Calculated properties

half-Heusler AsHfIr; PBE0 (remark: doubtful: the run may have ended in a false, metastable or unconverged electronic or spin state); calculated E_g 0.00 eV
Au6PdZn [I4/mmm, #139], constrained to the CdPdAu6 lattice; HSE; calculated E_g 0.00 eV
FeNaO3 [R-3, #148]; GGA-PBEsol; calculated E_g 0.72 eV
BiS4Ta [I41/a, #88]; GGA-PBEsol; calculated E_g 0.83 eV
PTeY2 [R-3m, #166]; HSE; calculated E_g 0.00 eV
CsGaHSb [P3m1, #156]; HSE; calculated E_g 1.25 eV
In3N2PY6 [C2/m, #12], constrained to the Sc6In3PN2 lattice; HSE; calculated E_g 0.00 eV
BaFe2N6Sr [Fm-3m, #225]; PBEsol+SOC; calculated E_g 0.00 eV
La2MgSr [Fm-3m, #225]; r2SCAN+SOC; calculated E_g 0.00 eV
AsCd2Ge2P3 [C2, #5], [100] axis strained uniaxially by -1%; DD-r2SCANH; calculated E_g 1.36 eV
Co2Mo2NiPt [P4/mmm, #123], constrained to the Fe2Co2PtNi lattice; HLE17; calculated E_g 0.00 eV
CdS [C2, #5]; DSH; calculated E_g 1.96 eV [experiment: CdS (hexagonal, P63mc): band gap 2.42 eV]
GeSe [P-1, #2]; mBEEF; calculated E_g 0.00 eV [experiment: GeSe (Pnma): band gap 1.13 eV (single crystal, room-temperature absorption)]
AuBa4 [Pm-3m, #221]; r²SCAN; calculated E_g 0.00 eV
CdS3Te2Zn4 [R3m, #160], +1.5% (11-20) biaxial strain, out-of-plane dimension fixed; HSE; calculated E_g 1.14 eV
Li2GeMoN4 [I-4]; r²SCAN; calculated E_g 1.97 eV